Calculated properties

cubic WCo<sub>7</sub> (Fm-3m, no. 225); BEEF-vdW; net magnetic moment 1.03 μB per atom
monoclinic Ag<sub>2</sub>ZnSiSe<sub>2</sub>Te<sub>2</sub> (C2, no. 5), +2% uniaxial strain along [100]; r²SCAN (remark: doubtful); hole mass (harmonic mean over directions) 0.734 m_e
tetragonal Sc<sub>3</sub>Ru<sub>2</sub>Pt (P4/mmm, no. 123); r²SCAN; lattice constant a 3.238 Å; lattice constant c 9.594 Å; density 8.784 g/cm³; mean distance to the nearest neighbour 2.766 Å
trigonal CoCu<sub>2</sub>Al<sub>3</sub> (P-3m1, no. 164); MACE-MPA-0 (machine-learned potential); formation energy -0.33 eV per atom
cubic Mg<sub>2</sub>SnSe<sub>4</sub> (Fd-3m, no. 227), -0.8% biaxial strain in the (001) plane; MN15; calculated smallest direct gap 2.053 eV
SrZrO3 (Cmcm), at 2.5 GPa; r²SCAN; longest distance from Zr to its first shell of neighbours 2.092 Å; change in volume -1.495 %
tetragonal BiTaO<sub>4</sub> (P-4m2, no. 115); r²SCAN; volume 12.4 Å³ per atom [experimental value: BiTaO4 (Pnna): volume = 13.72 Å³/atom (diffraction)]
tetragonal MgCdTe<sub>2</sub> (P-4m2, no. 115); r²SCAN; elastic constant C33 48.89 GPa; elastic constant C44 19.24 GPa; Poisson's ratio (Hill average) 0.341; longitudinal speed of sound in a polycrystal 3.480 km/s; transverse speed of sound in a polycrystal 1.708 km/s; elastic Debye temperature 175.4 K
monoclinic MgVF<sub>6</sub> (C2/m, no. 12), +1% biaxial strain in the (100) plane; HSE06; volume 14.4 Å³ per atom
orthorhombic SrCaPt<sub>2</sub>Al<sub>6</sub> (Amm2, no. 38); LDA (remark: doubtful: it includes the strain energy of another functional's geometry); formation energy -0.70 eV per atom
cubic LiTiCoSn (F-43m, no. 216); RPA@r2SCAN (remark: doubtful: it includes the strain energy of another functional's geometry); formation energy -0.45 eV per atom
rhombohedral Y<sub>6</sub>NbO<sub>12</sub> (R-3, no. 148); SOGGA (remark: doubtful: it includes the strain energy of another functional's geometry); formation energy -3.38 eV per atom
cubic Fe<sub>7</sub>Ru (Fm-3m, no. 225); PBEsol; density of states within about 0.2 eV of the Fermi level 1.512 states/eV per atom; spin polarisation near the Fermi level -17.61 %; shear modulus (Hill average) 111.8 GPa; Young's modulus (Hill average) 290.9 GPa; elastic constant C11 289.2 GPa; elastic constant C12 220.9 GPa
CSi4 (Imm2), +4.5% biaxial strain in the (001) plane; r²SCAN; lattice constant a 3.657 Å; lattice constant b 18.42 Å; lattice constant c 4.882 Å; density 2.511 g/cm³; mean distance to the nearest neighbour 2.089 Å; shortest distance from C to its first shell of neighbours 1.941 Å
ZrWCr4 (Pmma); PET-OMat-S (machine-learned potential); lowest optical phonon at the zone centre (negative if imaginary) 100.8 cm⁻¹
CrAu5As (P4/mmm); PET-OMat-S (machine-learned potential) (remark: not the ground state; without LO-TO splitting); highest zone-center phonon frequency 167 cm⁻¹